{"formula": "9R-Si", "sg": "R-3m", "xc": "PBEsol, at 300 K with vibrations", "volume at 300 K with vibrations by PBEsol [Å³ per atom]": 20.13, "lab value": "Si (Fd-3m): volume = 20.02 Å³/atom (298 K, diffraction)"}
{"formula": "MnAlSi", "sg": "I4mm", "case": "temperature: 300, grain: 20, mass of: Mn, mass: 186.2", "xc": "Boltzmann equation in r2SCAN+rVV10, with Mn's mass set to 186.2", "mean lattice thermal conductivity in grains of 20 nm at 300 K by the Boltzmann equation in r2SCAN, with one element's mass changed [W/(m K)]": 7.40}